Computed values

orthorhombic V-Au compound VAu2 [Cmcm, #63], -1% biaxial strain in the (001) plane
functional: PET-OMat-S (machine-learned potential)
remark: doubtful
volume per atom: 16.5 Å3/atom
observed: unstrained VAu2 (Cmcm): volume 15.93 Å³/atom (diffraction)

tetragonal cesium tin bromide CsSn2Br5 [I4/mcm, #140], -1.5% uniaxial strain along [110]
functional: DFT-r2SCAN
volume per atom: 35.6 Å3/atom
observed: unstrained CsSn2Br5 (I4/mcm): volume 34.36 Å³/atom (diffraction)

monoclinic C14H8N2 [P21, #4]
functional: r²SCAN+D3(BJ)
remark: doubtful: two programs disagree under rVV10
volume per atom: 10.1 Å3/atom
observed: volume 10.79 Å³/atom (173 K, diffraction)

orthorhombic CH4N2O [P21212, #18], at 2 GPa
functional: DFT (LDA)
volume per atom: 6.8 Å3/atom

Ti2MoPt [P4/mmm]
functional: MS1
volume per atom: 15.5 Å3/atom

tetragonal rhodium gallium phosphide Rh5GaP [P4/mmm, #123]
functional: DFT-PBEsol
volume per atom: 13.7 Å3/atom

tetragonal Rb2O8IBr [I-4m2, #119]
functional: MACE-MPA-0+D3(BJ) (machine-learned potential)
volume per atom: 20.2 Å3/atom

monoclinic nickel aluminum chloride NiAlCl6 [C2/m, #12], +3% biaxial strain in the (100) plane
functional: r²SCAN+rVV10
volume per atom: 22.2 Å3/atom

rhombohedral H6VO3F3 [R3m, #160], at 1.5 GPa
functional: DFT-PBEsol
volume per atom: 8.7 Å3/atom

cubic yttrium tungsten fluoride YWF6 [Fm-3m, #225], -0.5% biaxial strain in the (001) plane
functional: CHGNet 0.3.0 (machine-learned potential)
volume per atom: 20.0 Å3/atom

orthorhombic magnesium iron oxide Mg2FeO4 [Cmmm, #65], spins parallel
functional: DFT-r2SCAN
volume per atom: 10.1 Å3/atom

Ni3In [P63/mmc], -2.4% uniaxial strain along [0001]
functional: DFT-HSE06
remark: doubtful
volume per atom: 13.0 Å3/atom

orthorhombic In3GaAs2Sb2 [Fmm2, #42], -0.75% biaxial strain in the (001) plane
functional: PET-MAD-S 1.6 (machine-learned potential)
volume per atom: 29.8 Å3/atom

triclinic C12H4Br4Se2S4 [P-1, #2]
functional: rVV10
volume per atom: 16.4 Å3/atom

PtAu5 [C2/m]
functional: SevenNet-0 (machine-learned potential)
volume per atom: 17.6 Å3/atom

tetragonal Mn-Fe-Pt-Ni compound Mn2Fe3Pt2Ni3 [P4/mmm, #123]
functional: DFT-PBEsol
remark: doubtful
volume per atom: 12.2 Å3/atom

rhombohedral Pb3HgS2Se2 [R3m, #160]
functional: DFT-r2SCAN
volume per atom: 26.6 Å3/atom

tetragonal titanium molybdenum germanide TiMo2Ge2 [P4/mbm, #127]
functional: PET-MAD-S 1.6 (machine-learned potential)
volume per atom: 15.3 Å3/atom

monoclinic Ni3GeSe4 [Pc, #7]
functional: DFT-PBEsol
volume per atom: 19.3 Å3/atom

cubic Rb2LiAsF6 [Fm-3m, #225], -1.2% uniaxial strain along [001]
functional: DFT-r2SCAN
volume per atom: 14.5 Å3/atom

rhombohedral CB4Cl6O [R3m, #160], at 1 GPa
functional: rev-vdW-DF2
volume per atom: 19.5 Å3/atom
observed: CB4Cl6O (R3m) at ambient pressure: volume 22.69 Å³/atom (292 K, diffraction)

rhombohedral In2ScBN4 [R3m, #160]
functional: PET-OMAD-S (machine-learned potential)
volume per atom: 12.8 Å3/atom

BaAg2As2 [I4/mmm], +0.8% uniaxial strain along [001]
functional: DFT-r2SCAN
volume per atom: 23.6 Å3/atom
observed: unstrained BaAg2As2 (I4/mmm): volume 23.02 Å³/atom (295 K, diffraction)

CoNiAl2 [Fm-3m]
functional: GAM
volume per atom: 11.9 Å3/atom